Calculations on trigonal GeSi$_2$ (#156) with DFT-LDA yield an average volume per atom of 20.8 Å³ per atom.
With r2SCAN+rVV10, we obtain for SnGeO2 (P4mm) (-4.5% biaxial strain in the (001) plane, other dimensions held) an energy relative to the unstrained structure of 50.01 meV atom⁻¹ and an average in-plane stress (σ$_{xx}$ + σ$_{yy}$)/2 (tensile > 0) of -12.81 GPa.
With DFT (PBEsol), we obtain for monoclinic MnNb$_2$O$_6$ (#12) a magnetic moment per atom of 0.56 μ_B/atom.
Calculations on Sn3SeS (Cmcm) with DFT (PBEsol) yield an average DOS within approximately ±0.2 eV of the Fermi level of 0.333 states/eV per atom.
Calculations on orthorhombic SrIn$_4$AgPd$_2$ (#71) with HISS yield an average DOS within approximately ±0.2 eV of the Fermi level of 0.303 states/eV per atom.
Calculations on orthorhombic VAg$_4$ (#69) with DFT (r2SCAN) yield an a-axis length of 3.942 Å, a b lattice parameter of 3.937 Å, a c of 21.14 Å, a density of 9.767 g/cm3, a nearest-neighbor distance averaged over all atoms of 2.786 Å and a mean separation ⟨d⟩ between silver and its 12 closest neighbors of 2.865 Å.
With DFT (PBEsol), we obtain for rhombohedral KLiSn$_2$Br$_6$ (#146) (remark: without LO-TO splitting) a highest optical phonon frequency at Γ of 190 cm^-1.
Calculations on trigonal HfZrSnSe$_6$ (#149) (ε$_{biax}$ = -1.5% in the (0001) plane) with r2SCAN+D3(BJ) yield an ε$_⊥$ (normal to the (0001) plane) of 0.836 %.
Calculations on monoclinic Ca$_4$H$_6$BrCl (#12) with hybrid DFT (HSE06) (remark: doubtful: it includes the strain energy of another functional's geometry) yield an energy relative to the composition-weighted average of Ca$_2$H$_3$Br and Ca$_2$H$_3$Cl in their P$\bar{3}$m1 forms of 2.601 meV atom⁻¹.
With hybrid DFT (HSE06), we obtain for NiCuTe (F-43m) (at 5 GPa) a calculated band gap of 0.00 eV.
Calculations on LaTiTaO6 (P-31c) with hybrid DFT (HSE06) yield a calculated band gap of 5.24 eV.
Calculations on ScZr3O (Pm-3m) with DFT (r2SCAN) (remark: without LO-TO splitting) yield a highest optical phonon frequency at Γ of 444 cm^-1.
Calculations on orthorhombic Ga$_5$P$_3$Se$_3$ (#25) with SCAN+rVV10 yield a directional harmonic mean hole mass ⟨1/m$_h$*⟩⁻¹ of 0.577 m_0.
Calculations on tetragonal NaTbO$_2$ (#141) (ε$_{biax}$ = -1% in the (001) plane) with DFT (PBEsol) (remark: without LO-TO splitting) yield a highest optical phonon frequency at Γ of 390 cm^-1.
With hybrid DFT (HSE06), we obtain for Zr2As (I4/mmm) (-1% uniaxial strain along [001]) a lowest zone-center optical phonon frequency (negative if imaginary) of 94.78 cm^-1.
With GW (G0W0 from PBE), we obtain for cubic LaSeCl (#216) a calculated band gap of 4.26 eV.
With hybrid DFT (HSE06), we obtain for Na3AsS4 (I-43m) an average volume per atom of 22.1 Å³ per atom.
Calculations on monoclinic Si$_6$CSn$_2$Ge$_3$ (#5) (ε$_{biax}$ = -0.8% in the (001) plane) with SCAN (remark: doubtful: the gap is so narrow that the bands may be crossed or inverted) yield a calculated direct band gap of 0.101 eV.
With SCAN+rVV10, we obtain for tetragonal ScCuOS (#129) an enthalpy of formation of -2.17 eV/atom.
With hybrid DFT (HSE06), we obtain for tetragonal Y$_3$AgGa$_2$ (#123) (with the lattice vectors of Sc$_3$AgGa$_2$) (remark: without LO-TO splitting) a highest optical phonon frequency at Γ of 216 cm^-1.
With OFR2, we obtain for orthorhombic BaCdPt$_2$In (#22) an enthalpy of formation of -0.67 eV/atom.
With hybrid DFT (HSE06), we obtain for rhombohedral InGa$_2$B$_2$N$_5$ (#160) (at 1.5 GPa) an average volume per atom of 9.8 Å³ per atom.
Calculations on tetragonal HfZr$_2$ (#139) with r2SCAN+SOC yield an enthalpy of formation of 0.06 eV/atom.
With HSE06+D3, we obtain for monoclinic ZrS$_3$ (#11) an average volume per atom of 21.1 Å³ per atom.
Calculations on HfCuIn (P63/mmc) with DFT (r2SCAN) yield a (ρλ)_c of 5.930 10⁻¹⁶ Ω m².
With hybrid DFT (HSE06), we obtain for monoclinic KNaMg$_2$Ge$_4$O$_{10}$F$_2$ (#12) an average volume per atom of 13.7 Å³ per atom.
With DFT (PBEsol), we obtain for tetragonal Cs$_2$AgCl$_7$ (#139) (+0.8% uniaxial deformation along [001]) a calculated band gap of 0.94 eV.
Calculations on C38-type MnAlGe (ε$_{biax}$ = +2% in the (110) plane) with rev-vdW-DF2 yield a magnetic moment per atom of 0.65 μ_B/atom. Experimentally, MnAlGe (P4/nmm) has a net moment of 0.567 μB/atom (extrapolated to 0 K, by magnetisation measurements, on a single crystal).
With DFT (PBEsol), we obtain for orthorhombic La$_2$SeO$_5$ (#39) an average volume per atom of 16.4 Å³ per atom.
With DFT-LDA, we obtain for monoclinic TeSePtS$_6$ (#8) (remark: doubtful: it includes the strain energy of another functional's geometry) an enthalpy of formation of -0.14 eV/atom.
With HISS, we obtain for B19 MoRh (+2.4% uniaxial deformation along [010]) an average volume per atom of 14.3 Å³ per atom.
Calculations on cubic ZrMnCoGe (#216) (ε$_{biax}$ = -3% in the (001) plane) with DFT (r2SCAN) (remark: doubtful: the gap is so narrow that the bands may be crossed or inverted) yield a calculated band gap of 0.13 eV.